Computed values

When AlIn2Zr3 [#123] is calculated with HSE06, the density of states within about 0.4 eV of the Fermi level is 0.506 states/eV per atom. When a (11-20)-oriented surface of CrLiSe2 [#164] (film thickness 10.9 Å) is calculated with PBEsol, the surface energy is 0.87 J/m². We ran HSE06 on an O-for-F substitution (3-fold site) in CrF4Na2 [#14] (sublattice concentration 1/16) and found that its lattice constant a is 3.299 Å, its lattice constant b is 9.583 Å, its lattice constant c is 5.632 Å, its mean distance from the doped site to its nearest neighbour is 1.862 Å and its change in volume per atom is -2.506 %. We ran r2SCAN+D4 on a (010)-oriented surface of AlF6In2 [#12] (film thickness 7.2 Å) and found that its density of states within about 0.2 eV of the Fermi level is 0.052 states/eV per atom. We ran DD-r2SCANH on a neutral F vacancy in CrAlF6 [P-31c] (48-atom cell) and found that its calculated gap between filled and empty levels is 5.517 eV, its net spin moment of the cell is 19 μB and its largest spin moment on one atom is 3.307 μB. We ran SG4 on Co2Hf3Rh [#65] and found that its density of states within about 0.2 eV of the Fermi level is 1.038 states/eV per atom. When the (110) surface of Ru4Pt3 [I4/mmm] (7.6 Å film) is calculated with PBEsol, the surface energy is 3.01 J/m². When BMg2N3Zn [#139] is calculated with r2SCAN, the onset of strong absorption (10 per μm) is 3.750 eV, the reflectance at 589 nm is 16.40 %, the refractive index at 589 nm is 2.356, the extinction coefficient at 589 nm is 0.102, the refractive index at 193 nm is 2.148 and the extinction coefficient at 193 nm is 0.906. When BrCl3Nb [#12] is calculated with MACE-MPA-0+D3(BJ) (machine-learned potential), the volume is 26.9 Å³ per atom. When a (11-20)-oriented surface of Li2Nb2SSe3 [#156] (film thickness 3.4 Å) is calculated with PBEsol, the calculated band gap is 0.00 eV. When chalcopyrite CuAlSe2 [I-42d] is calculated with PBEsol, the calculated widest gap near the Fermi level is 0.950 eV and the calculated gap between filled and empty levels is 0.950 eV. Experimentally, it has a band gap of 2.7 eV (chalcopyrite, 298 K). When AlIn7PSb7 [#6] is calculated with HSE06, the formation energy is 0.01 eV per atom. We ran r2SCAN on a (010)-oriented surface of RhTa5 [#65] (film thickness 6.8 Å) and found that its mean distance to the nearest neighbour is 2.736 Å, its distance between the film's outermost nuclei is 4.471 Å and its shortest distance between two atoms is 2.701 Å. When CaCoCuGe2 [#119] is calculated with PBEsol, the lattice constant a is 4.023 Å and the lattice constant c is 10.09 Å. We ran rVV10 on a Cd-for-Pu substitution in Br3Pu [#63] (sublattice concentration 1/6) and found that its substitution energy is 4.17 eV. When a (101)-oriented surface of Cu4La3O2P4 [#139] (film thickness 3.9 Å) is calculated with r2SCAN, the density of states within about 0.2 eV of the Fermi level is 0.232 states/eV per atom. We ran r2SCAN+D3(BJ) on Bi2Sb4Se4Te5 [#8] (remark: doubtful: the gap is so narrow that the bands may be inverted) and found that its hole mass (harmonic mean over directions) is 0.239 m_e. When a neutral Al antisite on the Sc site in AlOSc3 [#221] (40-atom host supercell) is calculated with r2SCAN, the density of states within about 0.4 eV of the Fermi level is 0.653 states/eV per atom. When zinc-blende GaN is calculated with WC, the calculated widest gap near the Fermi level is 1.820 eV and the calculated gap between filled and empty levels is 1.820 eV. Experiment gives it a band gap of 3.3 eV (zincblende, 0 K). When a Pb-for-In substitution in InScZr [#194] (sublattice concentration 1/12) is calculated with LDA (remark: doubtful: the cells may differ in a second way, such as a distortion that only some of them made, so their differences needn't come from the stated change), the density of states within about 0.4 eV of the Fermi level is 1.195 states/eV per atom. We ran LDA on a (010)-oriented surface of AuCaGaIn [#36] (film thickness 15.8 Å) (remark: doubtful: it includes the strain energy of another functional's geometry) and found that its surface energy is 0.94 J/m². When a Lu-for-vanadium substitution (12-fold site) in Se4V5 [#87] (sublattice concentration 1/15) is calculated with r2SCAN+SOC (remark: doubtful: it includes the strain energy of another functional's geometry), the substitution energy is 1.11 eV. When ordered PbSe0.5Te0.5 [#160] is calculated with HSEsol, the calculated band gap is 1.33 eV. Measurements on PbSe0.5Te0.5 (alloy, Fm-3m) find a band gap of 0.3 eV (300 K, optical gap). We ran PBEsol on Au6CuV [#47] and found that its lattice constant a is 3.996 Å, its lattice constant b is 4.017 Å and its lattice constant c is 8.042 Å. We ran r2SCAN on a Cd-for-Ga substitution (site 5 of 5) in As3Ga5InSb3 [#6] (sublattice concentration 1/10) and found that its lattice constant a is 7.325 Å, its lattice constant b is 4.236 Å, its lattice constant c is 10.48 Å, its mean distance from the doped site to its 4 nearest neighbours is 2.673 Å and its change in volume per atom is 1.126 %. When a neutral Cu antisite on the Ge site in CuGeRh2 [#225] (32-atom host supercell) is calculated with PBEsol, the density of states within about 0.4 eV of the Fermi level is 0.676 states/eV per atom. When hexagonal B2Ti is calculated with HSEsol, the density of states within about 0.4 eV of the Fermi level is 0.109 states/eV per atom. We ran HSE06 on a Te-for-Cl substitution in Cl2I2K2Mg [#139] (sublattice concentration 1/10) and found that its calculated widest gap near the Fermi level is 2.328 eV, its calculated gap between filled and empty levels is 1.558 eV, its net spin moment of the cell is 1 μB and its largest spin moment on one atom is 0.489 μB. We ran PBEsol on a Cd-for-Cu substitution in CuF3 [#182] (sublattice concentration 1/6) and found that its calculated gap between filled and empty levels is 0.000 eV. When B4FeNi4Pd2Ru [#38] is calculated with LDA (remark: doubtful: it includes the strain energy of another functional's geometry), the formation energy is -0.15 eV per atom. When a neutral vacant In site (site 3 of 4) in Al2In4P5Sb [#1] (48-atom supercell, referenced to the pure elements) is calculated with r2SCAN (remark: doubtful), the formation energy is 4.62 eV. We ran HSE06+D3 on a sheet of CoAsO4 [C2/m] (4 layers) and found that its mean distance to the nearest neighbour is 1.837 Å, its height between the outermost atoms is 15.90 Å and its mean spacing of the layers is 4.652 Å.